In2GeSe5 (Pnma)
functional: r2SCAN+rVV10
atomic volume: 29 Å^3/atom

BiCrO3 (R3c)
functional: r2SCAN+rVV10
shear modulus G: 78 GPa
elastic modulus (E): 199 GPa

IrN2O7 (P4_1, #76)
functional: r2SCAN+rVV10
net spin moment: 0.0 μB/atom

BiCuO6V (P2_1/m, #11)
functional: r2SCAN+rVV10
crystallographic density D_x: 5.25 g/cm3
decomposition energy (negative if stable): 229 meV atom⁻¹
atomization energy per atom: 4.60 eV per atom
total density of states (TDOS) at E_F: 0.15 per eV per atom

Ba2CuTe3 (Pnma, #62)
functional: DFT (r2SCAN)
theoretical band gap: 0.0 eV

LaMnRhO4 (P21)
functional: r2SCAN+U
atomic volume: 12 Å^3/atom

N4Sc2SeSi2 (Pnma, #62)
functional: the learned potential PET-MAD, at its own relaxed structure and not DFT's
V_0 (MLIP-relaxed structure): 14.82 Å^3/atom
MLFF-predicted E_form after MLFF relaxation: -1.506 eV per atom
ΔE_MLIP vs. competing phases (all phases MLIP-relaxed): 172 meV atom⁻¹

As2O7SrTl2 (R-3m, #166)
functional: DFT (r2SCAN)
crystallographic density D_x: 5.19 g/cm3
decomposition energy (negative if stable): 85 meV atom⁻¹
atomization energy per atom: 4.26 eV per atom

O5Pd3Ti (Cmmm, #65)
functional: hybrid DFT (HSE06)
heat of formation: -1.3 eV per atom

In2IrO5 (C2/m, #12)
functional: DFT (r2SCAN)
heat of formation: -1.4 eV per atom

ScF3 (scandium fluoride) (Pnma, #62)
functional: DFT (r2SCAN)
crystallographic density D_x: 3.98 g/cm3
decomposition energy (negative if stable): 33 meV atom⁻¹
atomization energy per atom: 5.89 eV per atom
measured: density = 4 g/cm³ (ScF3(II), orthorhombic, X-ray density, metastable phase made at 100 kbar); ScF3 (Pm-3m): cohesive energy = 5.86 eV per atom (heats of formation)

VPO5 (vanadyl phosphate) (C2/c, #15)
functional: DFT (r2SCAN)
net spin moment: 0.0 μB/atom

calcite-type iron borate, element: Fe
functional: PBEsol+U+V (U and V by linear response)
PBEsol+U+V band gap: 3.09 eV

RbFeSiO4 (P21/c)
functional: r2SCAN+U
net spin moment: 0.0 μB/atom

ZnSnS (P21)
functional: r2SCAN+rVV10
heat of formation: -0.6 eV per atom

Ca11La3O14Sm2 (P4mm, #99), compare: mixture
functional: RPBE against the same mixture relaxed again
E_RPBE(compound) − E_RPBE(competing-phase mixture): 43 meV atom⁻¹

IrRuSn6 (P-1, #2)
functional: DFT (r2SCAN)
heat of formation: -0.1 eV per atom

O4RuSi (C2/m, #12)
functional: DFT (r2SCAN)
largest local moment: 0.50 μ_B
saturation magnetic polarisation J_s: 0.00 T
absolute spin polarisation at the Fermi level: 0.00 %
magnetic energy difference ΔE = E_other − E_FM (lowest-energy other order): -36 meV per magnetic atom

AgSbTe3 (C2/m, #12)
functional: HSE06+D3
theoretical band gap: 0.0 eV

Mg3O4V (R-3m, #166)
functional: DFT (r2SCAN)
spin-spiral energy gain over the lowest collinear state: 2.8 meV per magnetic atom
magnitude of the spin-spiral wave vector q: 404 ° per nm
spin-spiral period: 9 Å
angular deviation δθ from collinearity for the nearest twisted spin pair in the magnetic spiral: 60 °

B2Co3 (P4/mbm, #127)
functional: DFT (r2SCAN)
net spin moment: 0.8 μB/atom

Ca4N8Ti3V (P4mm, #99)
functional: DFT (r2SCAN)
atomic volume: 13 Å^3/atom

C2MnMo3 (Pc, #7), (11-1) face
functional: DFT (r2SCAN)
E_surf: 2.4 J/m²

AlAs5Ga4 (I-4, #82)
functional: a photovoltaic cell's simulation (drift-diffusion, with HSE06's gap and AMSET on r2SCAN's bands)
PCE under solar illumination: 19.5 %
fill factor under solar illumination: 81 %
short-circuit photocurrent normalised to incident solar power: 254 mA/W
V_oc under sunlight: 0.94 V

Al3C3Sc (P6_3/mmc, #194)
functional: derived from HSE06 under pressure (with r2SCAN's cells and pressures)
magnitude of the band gap volume deformation potential (HSE06): 1.06 eV

CuLiSiTe4Tl2 (Ima2, #46)
functional: r2SCAN with spin-orbit coupling
overall proportion of CBM spin polarization along one axis from r2SCAN: 50 %
valley splitting Δ_v of the valence band edge at the r²SCAN level: 3 meV

h-iron(II,III) oxide (Cmcm, #63)
functional: r2SCAN+U
theoretical lowest direct bandgap: 1.25 eV

Bi3Mn3O11 (Pn-3), transition: Curie
functional: r2SCAN+U fit to orders, Monte Carlo
Curie temperature from exchange parameters fitted to energies of magnetic configurations: 406 K

HfMnP (Pnma, #62)
functional: revTPSS
largest local moment: 1.88 μ_B
saturation magnetic polarisation J_s: 0.54 T
absolute spin polarisation at the Fermi level: 14 %
magnetic energy difference ΔE = E_other − E_FM (lowest-energy other order): 29 meV per magnetic atom
measured: saturation moment per atom = 0.6667 μB (orthorhombic TiNiSi-type, 2 K, magnetometry)

Ba2ISb (R-3m, #166)
functional: DFT (r2SCAN)
atomic volume: 46 Å^3/atom

AuScTe3 (P2_1/m, #11)
functional: r2SCAN+rVV10
crystallographic density D_x: 7.15 g/cm3
decomposition energy (negative if stable): 109 meV atom⁻¹
atomization energy per atom: 3.76 eV per atom
total density of states (TDOS) at E_F: 0.23 per eV per atom

SrTmCuFeO5 (P4mm), (103) surface
functional: r2SCAN+U
remark: may be polar
E_surf: 1.2 J/m²